DFT results

When sinoite (Si2N2O) (+1% biaxial strain in the (001) plane) is calculated with PBE+D3(BJ), the mean electron effective mass is 0.45 electron masses.
We ran SevenNet-0 (machine-learned potential) on AgIn2 [I4/mmm, No. 139] (at 0.5 GPa) and found that its volume is 22.9 Å³ per atom. As measured, AgIn2 (I4/mcm) at ambient pressure has a volume of 22.17 Å³/atom (diffraction).
When 3C-SiC [F-43m] (+1% biaxial strain in the (111) plane) is calculated with GGA-PBEsol, the static dielectric constant is 10.5. Experimentally, unstrained SiC (3C, F-43m) has a static permittivity of 9.7 (298 K).
We ran GGA-PBE on CsAu3O2 [P-3m1] (remark: doubtful; without LO-TO splitting) and found that its highest zone-center phonon frequency is 528 cm⁻¹.
We ran GGA-PBE on a sheet of BiInSe2Te (-1% biaxial strain in its plane) (remark: doubtful) and found that its ionization potential is 5.38 eV.
We ran GGA-PBE on HgZn2Se3 [Immm, No. 71] (at 7.5 GPa) and found that its density of states within about 0.2 eV of the Fermi level is 0.346 states/eV per atom.
When Sr2MgReO6 [Fm-3m, No. 225] (at 10 GPa) is calculated with GGA-PBE, the density of states within about 0.2 eV of the Fermi level is 0.369 states/eV per atom and the spin polarisation near the Fermi level is 59.93 %.
We ran PET-OMAD-S (machine-learned potential) on α-MoB2 (-3% biaxial strain in the (0001) plane, other dimensions held) and found that its energy relative to the unstrained cell is 32.16 meV/atom and its mean in-plane stress, positive in tension is -21.89 GPa.
When a sheet of CuO is calculated with GGA-PBE, the mean distance to the nearest neighbour is 1.951 Å, the height between the outermost atoms is 0.521 Å, the lattice constant a is 3.866 Å and the mean distance from the Cu site to its 4 nearest neighbours is 1.951 Å.
We ran PET-OMat-S (machine-learned potential) on PdMnSbBi [P3m1, No. 156] (+0.75% biaxial strain in the (0001) plane) and found that its energy relative to the unstrained cell is 0.649 meV/atom and its mean in-plane stress, positive in tension is 0.621 GPa.
When PbHfO3 [R3m, No. 160] is calculated with GW (G0W0@PBE), the calculated band gap is 3.49 eV. In experiments on PbHfO3 (perovskite, Pbam), the band gap is 3.4 eV (optical measurement).
When HfMoZrNbO8 [P2] is calculated with GGA-PBEsol, the density is 6.037 g/cm³, the mean distance to the nearest neighbour is 2.015 Å, the lattice constant a is 5.648 Å, the lattice constant b is 5.645 Å, the lattice constant c is 5.783 Å and the β of the conventional cell is 118.9 °.
When 1T-TiSe2 [P-3m1, No. 164] is calculated with DFT-LDA, the density of states within about 0.2 eV of the Fermi level is 0.321 states/eV per atom and the mean Fermi velocity is 4.525 10⁵ m/s.
When a sheet of SnSSe is calculated with MACE-MPA-0 (machine-learned potential) (remark: without LO-TO splitting), the highest zone-center phonon frequency is 295 cm⁻¹.
We ran PBE+D3(BJ) on ordered InSe0.5S0.5 [R3m, No. 160] and found that its hole mass (harmonic mean over directions) is 0.209 m_e.
When a sheet of Bi2GaSbTe6 is calculated with HSE03, the calculated band gap is 0.64 eV.
When Cs2SnCdI6 [P4/m, No. 83] is calculated with GGA-PBE, the volume is 46.2 Å³ per atom.
When SrTiO3 [P4mm, No. 99] (-0.8% biaxial strain in the (001) plane) is calculated with r2SCAN meta-GGA, the lowest optical phonon at the zone centre (negative if imaginary) is 102.6 cm⁻¹.
We ran PBE+SOC on TiTaGe2Si2 [F222, No. 22] (+4.5% shear strain between [010] and [001]) and found that its density of states within about 0.2 eV of the Fermi level is 0.291 states/eV per atom.
When Hg2STe [P4/mmm] is calculated with CHGNet 0.3.0 (machine-learned potential) (remark: doubtful: it relaxed to a cell whose proportions differ from the given one's by over 8%; without LO-TO splitting), the highest zone-center phonon frequency is 197 cm⁻¹.
When PdCo2Ni [P4/mmm, No. 123] is calculated with GGA-PBEsol, the density of states within about 0.2 eV of the Fermi level is 1.306 states/eV per atom, the mean Fermi velocity is 2.763 10⁵ m/s, the spin polarisation near the Fermi level is -75.31 %, the largest spin moment on one atom is 1.724 μB, the Drude plasma energy (mean over directions) is 6.538 eV and the Drude plasma energy (in the basal plane) is 6.676 eV.
We ran GFN1-xTB (tight binding) on ordered Ga0.25Al0.75As [Amm2, No. 38] (-1.2% biaxial strain in the (100) plane) and found that its lowest optical phonon at the zone centre (negative if imaginary) is 35.22 cm⁻¹.
When ordered Ge0.2Si0.8 [R3m, No. 160] is calculated with GGA-PBEsol, the hole mass (harmonic mean over directions) is 0.189 m_e.
We ran r2SCAN meta-GGA on Th2N2Se [I4/mmm] (on the lattice of Th2N2Te) and found that its mean distance to the nearest neighbour is 2.605 Å and its mean distance from the Se site to its 22 nearest neighbours is 3.872 Å.